Computed values

With DFT-LDA, we obtain for the trigonal KTlCl₂ (101̄0) surface [P3̄m1, trigonal] (t_film = 7.5 Å) a theoretical band gap of 3.53 eV.
With MACE-MPA-0 (machine-learned potential), we obtain for tetragonal CaFe₂PAs [I4mm, tetragonal] a bulk modulus of 98 GPa.
With GGA-PBE, we obtain for rhombohedral NaLiTaNbO₆ [R3, rhombohedral] a hole mass (harmonic mean over directions) of 2.461 m_e and an energy of mixing from Li2TaNbO6 and Na2TaNbO6 in the R3 structure of 16.77 meV/atom.
With DFT-LDA, we obtain for the tetragonal TiVC₂ (110) surface [P4/mmm, tetragonal] (t_film = 6.3 Å) (remark: doubtful: it includes the strain energy of another functional's geometry) a surface energy of 1.85 J/m².
With GGA-PBEsol, we obtain for a neutral Hf vacancy in HfZrCN [P3m1] (36-atom cell) a density of states within about 0.4 eV of the Fermi level of 0.324 states/eV per atom.
Calculations on a sheet of CdPSe3 [R-3] (2 layers) with r2SCAN+D3(BJ) yield an electron affinity of 4.15 eV.
Calculations on orthorhombic GeSiO₄ [Cmmm, orthorhombic] with PBE+D3(BJ) (remark: doubtful: it includes the strain energy of another functional's geometry) yield an energy of formation of -2.19 eV per atom.
With r2SCAN meta-GGA, we obtain for a neutral Zn-on-Li antisite in LiZn3 [P63/mmc] (24-atom cell) a mean outward shift of the defect site's first shell of neighbours of 0.015 Å and a largest shift of a host atom of 0.036 Å.
Calculations on hexagonal WSSe [P6̄m2, hexagonal] with PBE+D3(BJ) yield a lattice constant a of 3.214 Å and a lattice constant c of 12.46 Å.
Calculations on an ultrathin sheet of hexagonal WS₂ [P6₃/mmc, hexagonal] (1 ML) with rev-vdW-DF2 yield an ionization potential of 5.89 eV. When WS2 (R3m) is measured, the ionisation energy is 5.74 eV (film, 1 layer).
Calculations on the rhombohedral Pb₂STe (112̄0) surface [R3̄m, rhombohedral] (t_film = 8.9 Å) with r2SCAN meta-GGA yield a mean distance to the nearest neighbour of 2.822 Å, a distance between the film's outermost nuclei of 6.952 Å and a shortest distance between two atoms of 2.733 Å.
With GGA-PBE, we obtain for the tetragonal GaPSe₄ (100) surface [I4̄, tetragonal] (t_film = 6.0 Å) an ionization potential of 5.78 eV.
With MACE-MPA-0 (machine-learned potential), we obtain for monoclinic IrCoNi₂Si₄ [Pm, monoclinic] a volume of 12.7 Å³ per atom.
With PBE+rVV10L, we obtain for L10 PtPd [P4/mmm] (under -0.5% of biaxial strain in the (001) plane) (remark: doubtful) a density of states within about 0.4 eV of the Fermi level of 1.493 states/eV per atom.
With GGA-PBEsol, we obtain for monoclinic Ge₂BiSbTe₅ [Cm, monoclinic] (remark: doubtful: the gap is so narrow that the bands may be crossed or inverted) a theoretical smallest direct gap of 0.132 eV.
Calculations on cubic TaNb [Pm3̄m, cubic] with GGA-PBEsol yield a bulk modulus of 192 GPa.
Calculations on a (010) slab of lautite (CuAsS) [Pnma, orthorhombic] (t_film = 3.8 Å) with GGA-PBE (remark: doubtful: the gap is so narrow that the bands may be crossed or inverted) yield a theoretical band gap of 0.12 eV.
With GGA-PBEsol, we obtain for bcc In a density of states within about 0.2 eV of the Fermi level of 0.470 states/eV per atom and a mean Fermi velocity of 14.89 10⁵ m/s.
With GGA-PBEsol, we obtain for orthorhombic Y₂Sc₂In₂GaN₇ [Imm2, orthorhombic] a theoretical band gap of 1.21 eV.
With r2SCAN meta-GGA, we obtain for a Liᵢ⁰ center in hexagonal Ge₃Si₃N₈ [P6̄, hexagonal] (simulation box of 28 atoms) a theoretical widest gap near the Fermi level of 3.558 eV and a theoretical gap between filled and empty levels of 0.000 eV.
With rev-vdW-DF2, we obtain for a (010)-oriented film of HfZrO₄ (≈10-Å-thick layer with the outermost O substituted by Se, indices in the ordered crystal's lattice basis) an ionization potential of 6.66 eV.
With r2SCAN meta-GGA, we obtain for tetragonal IrGa₃ [P4₂/mnm, tetragonal] (remark: doubtful: the gap is so narrow that the bands may be crossed or inverted) a theoretical smallest direct gap of 0.161 eV.
Calculations on a neutral In vacancy in Ni3InBi [P-6m2] (30-atom cell, from the pure elements) with DFT-LDA (remark: doubtful: it includes the strain energy of another functional's geometry) yield a defect formation energy of 3.17 eV.
With GGA-PBEsol, we obtain for orthorhombic RuNbO₄ [Cmmm, orthorhombic] a density of states within about 0.2 eV of the Fermi level of 0.694 states/eV per atom.